## CaCoCuGe<sub>2</sub> (I-4m2), neutral antisite Ge on the Co sublattice (GeCo), supercell of 25 atoms
PBEsol+DMFT results
largest screened d-shell local moment in the paramagnetic phase: 0.389 μB
largest instantaneous d-shell magnetic moment: 1.405 μB

## (0 1 0)-oriented Ca<sub>2</sub>Fe<sub>2</sub>Ge<sub>2</sub>N surface (C2/m), thickness t = 5.9 Å
DFT-PBEsol results
electronic density of states near the Fermi level (within about 0.2 eV): 0.669 states/eV per atom
spin polarization near the Fermi level: -11.05 %
max. atomic spin moment m<sub>s</sub>: 0.999 μB

## TaGe (P2<sub>1</sub>3)
DFT-HSE06 results
electronic density of states near the Fermi level (within about 0.2 eV): 0.271 states/eV per atom

## Li2Na2K3RbTe4 (Fmm2, orthorhombic)
DFT-PBEsol results
volume: 32.5 Å^3/atom

## (11-20)-oriented Li<sub>4</sub>SrAs<sub>2</sub> surface (R-3m), thickness t = 8.7 Å
DFT (LDA) results
VBM depth below vacuum: 3.89 eV

## (10-10)-oriented Nb<sub>2</sub>Mn<sub>3</sub>Al surface (P6<sub>3</sub>/mmc), thickness t = 12.5 Å
DFT-PBEsol results
vacuum work function: 4.33 eV

## BaAg<sub>2</sub>AlSe<sub>4</sub> (I222), neutral antisite Ag on the Al sublattice (AgAl), supercell of 32 atoms
DFT-r2SCAN results
electronic density of states near the Fermi level (within about 0.4 eV): 0.402 states/eV per atom

## Cs<sub>3</sub>BP<sub>2</sub> (C2/c), Se-for-P substitution (SeP), substituted fraction x = 1/8
DFT-PBEsol results
ΔE<sub>sub</sub>: 0.12 eV

## beta-aluminum titanate, Ca-for-Ti substitution (CaTi), substituted fraction x = 1/6
DFT-r2SCAN results
a-axis length: 3.634 angstrom
lattice parameter b: 9.457 angstrom
c: 9.752 angstrom
average distance from the dopant site to its 6 nearest neighbors: 2.275 angstrom
lattice volume change on a per-atom basis: 3.160 %

## Co<sub>2</sub>Ag<sub>2</sub>Cu (R3m), neutral Co vacancy defect (VCo) (next to 3 Ag, 6 Co and 3 Cu), supercell of 35 atoms
DFT-r2SCAN results
average displacement of first-nearest-neighbor atoms away from the defect site: -0.009 angstrom
maximum host-atom displacement: 0.105 angstrom

## ZrPd<sub>4</sub>Zn<sub>5</sub> (P4/mmm), neutral Zr vacancy defect (VZr), supercell of 40 atoms
DFT-r2SCAN results
electronic density of states near the Fermi level (within about 0.4 eV): 0.433 states/eV per atom

## Mg<sub>4</sub>Rh<sub>2</sub>AuCu (R-3m), In-for-Mg substitution (InMg) (14-fold site), substituted fraction x = 1/16
HSE12s results
electronic density of states near the Fermi level (within about 0.4 eV): 0.320 states/eV per atom

## BaIr<sub>2</sub>Ga<sub>9</sub> (P6/mmm), neutral antisite Ba on the Ir sublattice (BaIr), 24-atom host supercell, chemical potentials taken from the elemental phases
MS-B86bl results
remark: doubtful: it includes the strain energy of another functional's geometry
energy of formation: 9.62 eV

## Nb8W (I4/mmm), (110) surface, 20.8 Å film
DFT-r2SCAN results
γ<sub>surf</sub>: 2.24 J/m2

## Ti4NiAgAl6 (Imm2)
r2SCAN+rVV10 results
electronic density of states near the Fermi level (within about 0.4 eV): 0.640 states/eV per atom

## SrSiAs2O8 (C2/m)
r2SCAN+D4 results
average electron effective mass: 0.47 m0

## Mg4Pt5Cu (P4/mmm), (110) surface, 8.3 Å film
DFT-r2SCAN results
remark: doubtful
electronic density of states near the Fermi level (within about 0.2 eV): 0.341 states/eV per atom

## wurtzite cadmium selenide (P6<sub>3</sub>mc)
r2SCANh results
calculated widest band gap in the vicinity of the Fermi level: 1.674 eV
calculated energy gap between occupied and unoccupied states: 1.674 eV
experiment: band gap 1.74 eV (300 K)

## Nb8RuAl3C4 (Imm2), Ta substituting for Nb (site 3 of 4), 12.5% Ta
DFT-HSE06 results
electronic density of states near the Fermi level (within about 0.4 eV): 0.296 states/eV per atom

## (1 0 0)-oriented Y<sub>2</sub>Al<sub>3</sub>Si<sub>2</sub> surface (C2/m), thickness t = 14.9 Å
DFT-PBEsol results
calculated electronic band gap: 0.00 eV

## La3In3Ga (P-1), neutral Ga vacancy, 28-atom cell
DFT (LDA) results
electronic density of states near the Fermi level (within about 0.4 eV): 1.002 states/eV per atom

## (1 1 0)-oriented Mg<sub>3</sub>Pd<sub>2</sub>In surface (P4/mmm), thickness t = 8.7 Å
DFT-HSE06 results
vacuum work function: 4.00 eV

## Sc2Ag2Al (Cmmm), (110) surface, 8.4 Å film
PET-OMat-S (machine-learned potential) results
γ<sub>surf</sub>: 1.32 J/m2

## (1 0 0)-oriented Zr<sub>2</sub>InAl surface (I4/mmm), thickness t = 4.3 Å
DFT-PBEsol results
γ<sub>surf</sub>: 1.55 J/m2

## silver aluminum selenide (R-3m)
DFT-HSE06 results
calculated direct band gap: 2.246 eV
experiment: AgAlSe2 (I-42d): band gap 2.55 eV

## MgY3Zn4 (R-3m), neutral Y-on-Zn antisite (14-fold site), 32-atom cell
DFT-r2SCAN results
average displacement of first-nearest-neighbor atoms away from the defect site: 0.029 angstrom
maximum host-atom displacement: 0.372 angstrom

## 1T-PtS2 (P-3m1), Fe substituting for Pt, 16.7% Fe
r2SCAN+rVV10 results
remark: doubtful: the moment doesn't fit the electron count, so bands are partly filled on this k-mesh
net spin magnetisation per cell: 1.559 μB
max. atomic spin moment m<sub>s</sub>: 1.582 μB

## Co<sub>3</sub>Ni (I4/mmm)
DFT-r2SCAN results
a-axis length: 3.514 angstrom
c: 6.924 angstrom

## PdAu2In (P4/mmm), Pt substituting for Au, 1 in 16
HISS results
electronic density of states near the Fermi level (within about 0.4 eV): 0.310 states/eV per atom

## MgPt<sub>6</sub>Pd (Fm-3m), neutral H interstitial (H<sub>i</sub>), supercell of 32 atoms
r2SCAN+SOC results
electronic density of states near the Fermi level (within about 0.4 eV): 0.893 states/eV per atom

## Pb<sub>2</sub>GeBr<sub>6</sub> (P-31m), neutral Ar interstitial (Ar<sub>i</sub>), supercell of 27 atoms
GW (G0W0 from r2SCAN) results
calculated widest band gap in the vicinity of the Fermi level: 3.092 eV
calculated energy gap between occupied and unoccupied states: 3.092 eV

## rhombohedral perovskite lanthanum chromite
DFT-PBEsol results
remark: not the ground state
calculated electronic band gap: 0.67 eV
experiment: LaCrO3 (Pnma): band gap 3.21 eV (powder)